Calculated properties

Ba3ZrTi2O9 (space group Pmm2) / GGA-PBEsol / calculated band gap: 2.16 eV
Cd2SeTe (space group R-3m) / SCAN (remark: doubtful: it includes the strain energy of another functional's geometry) / formation energy: -0.43 eV per atom
hedenbergite (CaFeSi2O6), +2% isotropic strain within the (100) plane / PET-OMat-S (machine-learned potential) / energy relative to the unstrained cell: 3.653 meV/atom / mean in-plane stress, positive in tension: 2.435 GPa
ordered W0.5Mo0.5O3 (space group Cmm2), initial structure: Cmm2, variant 2 / PET-OMat-S (machine-learned potential) / volume: 14.4 Å³ per atom
ZnO / GGA-PBEsol (remark: without LO-TO splitting) / highest zone-center phonon frequency: 532 cm⁻¹ [experimental value: highest zone-centre phonon 551.7 cm⁻¹ (single crystal, 10 K, inelastic neutron scattering)]
PdSe2 (space group Pa-3) / rev-vdW-DF2 / lattice constant a: 6.227 Å / density: 7.273 g/cm³ / mean distance to the nearest neighbour: 2.511 Å / shortest distance from Pd to another atom: 2.604 Å [experimental value: PdSe2 (distorted pyrite-type orthorhombic, Pbca): density 6.77 g/cm³]
BaPbZr2O6 (space group P4/mmm), +1% isotropic strain within the (001) plane / GGA-PBE (remark: doubtful) / hole mass (harmonic mean over directions): 1.591 m_e
antifluorite K2O (space group Fm-3m) / GW (G0W0 from PBE) / calculated smallest direct gap: 3.784 eV
wurtzite SiC, wurtzite-type initial configuration / GGA-PBE / energy relative to the Cm structure: -624.1 meV/atom
CdSnO2 (space group P4/nmm), at 4.5 GPa / SCAN / density of states within about 0.2 eV of the Fermi level: 0.170 states/eV per atom
RbCuAlN2 (space group P-4m2) / GGA-PBE / density of states within about 0.2 eV of the Fermi level: 0.495 states/eV per atom / spin polarisation near the Fermi level: 28.04 % / largest spin moment on one atom: 0.289 μB
Tl2TaNbO6 (space group P4/mmm), uniaxial strain ∥ [110]: +1% / MACE-MPA-0+D3(BJ) (machine-learned potential) / energy relative to the unstrained cell: 0.907 meV/atom / uniaxial stress, positive in tension: 2.155 GPa
laurionite (HPbOCl) / DFT-LDA (remark: doubtful) / hole mass (harmonic mean over directions): 1.361 m_e
Ba2HfO4 (space group I4/mmm) / DFT-LDA / volume: 16.1 Å³ per atom
ordered CdS0.75Se0.25 (space group Amm2) / HSE / calculated band gap: 1.79 eV
Cu7MnAs4 (space group P-42m), at 1 GPa / GGA-PBE / lattice constant a: 5.959 Å / lattice constant c: 5.570 Å / density: 6.712 g/cm³ / mean distance to the nearest neighbour: 2.383 Å
PtIrGe2 (space group Pmc21), +0.8% isotropic strain within the (001) plane / GGA-PBEsol / lattice constant a: 3.705 Å / lattice constant b: 6.230 Å / lattice constant c: 5.509 Å / density: 13.91 g/cm³ / mean distance to the nearest neighbour: 2.472 Å / shortest distance from Ir to its first shell of neighbours: 2.469 Å
KPb2PF2 (space group P-6m2), at 2 GPa / HSE06@PBE / calculated smallest direct gap: 1.614 eV
zinc-blende SnS / GGA-PBE (remark: doubtful: it includes the strain energy of another functional's geometry) / energy relative to the Pnma structure: 286.4 meV/atom
Ga6PAs5 (space group Cm) / r²SCAN / calculated smallest direct gap: 1.155 eV
Ba2TiPbO6 (space group Amm2), -4.5% strain along [100], no Poisson relaxation / MACE-MPA-0+D3(BJ) (machine-learned potential) / energy relative to the unstrained cell: 24.78 meV/atom / uniaxial stress, positive in tension: -12.53 GPa
W3Al (space group Immm), uniaxial strain ∥ [001]: +1.2% / PET-OMAD-S (machine-learned potential) / energy relative to the unstrained cell: 1.520 meV/atom / uniaxial stress, positive in tension: 2.669 GPa
VCrCl6, isolated sheet, in-plane uniaxial ε = +1%, ⊥ shortest lattice translation / GGA-PBEsol / work function: 5.78 eV
ordered Sn0.125Si0.375Ge0.5 (space group P3m1), +3.6% isotropic strain within the (0001) plane / GFN1-xTB (tight binding) / volume: 25.6 Å³ per atom